DFT results

r2SCAN meta-GGA predicts that Co2CuTe (space group P-3m1, no. 164) has a B_0 of 43 GPa. r2SCAN meta-GGA gives LiMgScTeO6 (space group R3, no. 146) a B_0 of 144 GPa. r2SCAN meta-GGA predicts that ZnGa26N27 (space group F-43m, no. 216) has a B_0 of 194 GPa. r²SCAN+rVV10 predicts that Al7Ge2P7 (space group R3m, no. 160) has a B_0 of 87 GPa. r2SCAN meta-GGA gives Cs2Rb2NaSnWO3F9 (space group R3m) a B_0 of 27 GPa. r²SCAN+rVV10 gives SbAs (space group P213) a B_0 of 29 GPa. r²SCAN+rVV10 predicts that BaTeSe2 (space group P-421m, no. 113) has a B_0 of 36 GPa. r2SCAN meta-GGA gives In9Ga4BiP12 (space group R3, no. 146) a B_0 of 69 GPa. r²SCAN+rVV10 gives Co2NS4 (space group Pca21, no. 29) a B_0 of 57 GPa. r2SCAN meta-GGA gives Nb16N17 (space group I-4m2) a B_0 of 330 GPa. r2SCAN meta-GGA gives Ti3Al2C2 (space group R-3m) (no spin) a B_0 of 152 GPa. r²SCAN+rVV10 gives P15S2 (space group P-1) a B_0 of 30 GPa. r2SCAN meta-GGA predicts that CsSc26C20 (space group Fm-3m) has a B_0 of 118 GPa. r2SCAN meta-GGA predicts that Rb4Sc14Se14S7 (space group C2/m) has a B_0 of 42 GPa. r²SCAN+rVV10 gives K2Zn(N3)N (space group C2/m) a B_0 of 27 GPa. r²SCAN+rVV10 predicts that MgGe3Se6 (space group R3, no. 146) has a B_0 of 34 GPa. r²SCAN+rVV10 gives Be3N2 (space group P63/mmc, no. 194) a B_0 of 224 GPa. r2SCAN meta-GGA gives Ag2Hg2PdF18 (space group P-3) a B_0 of 18 GPa. r2SCAN meta-GGA predicts that Mg2C3 (space group Pnnm, no. 58) has a B_0 of 96 GPa. Experimentally, Mg2C3 (C2/m) has a bulk modulus of 103 GPa (powder, X-ray diffraction in a diamond anvil cell). r²SCAN+rVV10 gives RhHg4 (space group Im-3m, no. 229) a B_0 of 79 GPa. r²SCAN+rVV10 predicts that HgAlSiAs3 (space group C222, no. 21) has a B_0 of 73 GPa. r2SCAN meta-GGA gives BeAl2C2 (space group P63/mmc) a B_0 of 178 GPa. r²SCAN+rVV10 gives LiAsTeO6 (space group P321, no. 150) a B_0 of 138 GPa. r2SCAN meta-GGA predicts that SrRu2O8 (space group I-4, no. 82) has a B_0 of 30 GPa.